rock-salt sodium bromide(001) surface, 6.0-Å-thick slab by PBE => theoretical band gap 4.30 eV; vs observed: bulk NaBr (Fm-3m): band gap = 7.4 eV
monoclinic ZrSn2S3Se3 (Cm), two-dimensional crystal, layer count 2 by PBE0@PBE => theoretical band gap 1.75 eV
cubic niobium iron antimonide (NbFeSb) (F-43m) by HSE06 => theoretical band gap 1.21 eV; vs observed: band gap = 0.41 eV (room-temperature FTIR reflectance)
monoclinic GeSi2N4(010) surface (P21/m), 4.4-Å-thick slab by PBE => theoretical band gap 0.70 eV
rhombohedral InGaAl3As5(11-20) surface (R3m), 8.2-Å-thick slab by LDA => theoretical band gap 1.09 eV
TiMoSi2, (100)-oriented film, film thickness ~8 Å, plane indexed on the ordered lattice, Ta replacing the outermost Ti atoms by PBE => theoretical band gap 0.00 eV
rhombohedral cadmium(II) chloride (CdCl2) (R-3m), two-dimensional crystal, 1L by PBE0@PBE => theoretical band gap 6.03 eV; vs observed: bulk CdCl2 (R-3m): band gap = 6.4 eV (single crystal, near-normal-incidence reflectance)
cubic sodium hydride (NaH) (Fm-3m), (110) slab, 8.5-Å-thick slab by HSE06 => theoretical band gap 3.58 eV
orthorhombic SnGeS2 (Pmc21), two-dimensional crystal, layer count 4 by PBEsol => theoretical band gap 0.30 eV
β-lithium gallium oxide(100) surface, 5.4-Å-thick slab by LDA => theoretical band gap 3.45 eV; vs observed: LiGaO2 (Pna21): optical gap = 5.6 eV (at an unstated temperature, on a sample made by ion exchange)
rhombohedral GeSb2Se2Te2 (R3m) by HSE06 => theoretical band gap 0.17 eV
cubic Mg3CdO4 (Pm-3m) by PBE+D4 => theoretical band gap 1.11 eV